DFT results

With r²SCAN+D3(BJ), we obtain for C3H5AuClN in P21/m, #11 (external pressure of 8 GPa) a volume per atom of 9.1 Å³/atom.
Calculations on WAu5 in P-62m with EAM (force field) yield a volume per atom of 17.4 Å³/atom.
Calculations on La6Co2Pd in P-31c, #163 with DFT (PBEsol) yield a volume per atom of 30.0 Å³/atom.
With HSE06 hybrid DFT, we obtain for ordered Hf0.25Zr0.75O2 in P422, #89 a volume per atom of 11.0 Å³/atom.
Calculations on AsSeCl in P21/m with MACE-MPA-0+D3(BJ) (machine-learned potential) yield a volume per atom of 25.4 Å³/atom.
Calculations on C5H5F3Zr in P21/m, #11 (external pressure of 1.5 GPa) with PET-MAD-S 1.6+D3(BJ) (machine-learned potential) yield a volume per atom of 10.5 Å³/atom.
Calculations on cubic hafnium dioxide in Fm-3m, #225 with HSE06 hybrid DFT yield a volume per atom of 10.8 Å³/atom. When it is measured, the volume is 11.15 Å³/atom (diffraction).
Calculations on B3 magnesium sulphide with r²SCAN+D4 yield a volume per atom of 22.5 Å³/atom. Experimentally, MgS (Fm-3m) has a volume of 17.61 Å³/atom (diffraction).
With r2SCAN meta-GGA, we obtain for Ba2SnBi5 in I4mm, #107 a volume per atom of 34.9 Å³/atom.
With SevenNet-l3i5 (machine-learned potential), we obtain for La2YCu3O6 in C2/m, #12 (+1.5% (001) biaxial strain) a volume per atom of 17.6 Å³/atom.
Calculations on iron monosilicide (FeSi) in P63/mmc, #194 (starting prototype: wurtzite) with DFT (PBEsol) yield a volume per atom of 14.9 Å³/atom.
With PET-OMat-S (machine-learned potential), we obtain for NaGaS2 in I-42d, #122 a volume per atom of 23.7 Å³/atom.
Calculations on NiCo2Ge2 in Pmma, #51 with PET-OMat-S (machine-learned potential) yield a volume per atom of 12.7 Å³/atom.
With HSE06 hybrid DFT, we obtain for Ba2PbS3 in P-3m1, #164 a volume per atom of 30.7 Å³/atom.
Calculations on Pb3MgTeSSe2 in C2/m, #12 with r2SCAN meta-GGA yield a volume per atom of 27.9 Å³/atom.
Calculations on W4Ru2CoCu in Amm2, #38 (-2% strain applied along the [001] axis) with DFT (PBEsol) yield a volume per atom of 13.8 Å³/atom.